DFT results

Compound	Space group	Case	Functional	Average volume per atom [A^3/atom]	measured
In	Im-3m	-	vdW-DF-cx	27	In (I4/mmm): volume = 26.02 Å³/atom (diffraction)
NaInSTe	Pmm2	-	PET-OMAD-S (machine-learned potential)	24	-
Y2TaNbO8	C2	uniaxial [100] strain of +1.2%	PBEsol	12	-
Sn2CSi	R3m	-	PET-OMAD-S (machine-learned potential)	21	-
MgZn4S3Se2	R3m	(0001) in-plane biaxial strain of -0.8%	PBEsol	21	-
TiSiO4	C2	(100) in-plane biaxial strain of +1%	PBE	19	-
K2PbSnF6	P4/mmm	-	PBEsol	21	-
CoPt2Ni	Cm	uniaxial [100] strain of -0.5%	PET-OMat-S (machine-learned potential)	13	-
In3AlGaAs5	Cm	uniaxial [010] strain of -1%	PET-MAD-S 1.6 (machine-learned potential)	26	-
LaScB2O6	R-3	uniaxial [11-20] strain of -1.5%	r2SCAN	12	-
Fe3CoNi2	C2/m	-	PET-OMat-S (machine-learned potential)	11	-
ordered CGe1.5Si3.5	Cm	-	LDA	17	-
CoPt2NiAl4	Amm2	(001) in-plane biaxial strain of +3%	PET-OMat-S (machine-learned potential)	14	-
Sn5S2SeTe2	I4mm	-	PBE	30	-
YScAlN3	P3m1	+1.6% uniaxial strain along [1-100]	PBE	12	-
TeSe	P3221	(0001) in-plane biaxial strain of -0.8%	PET-OMat-S+D3(BJ) (machine-learned potential)	28	-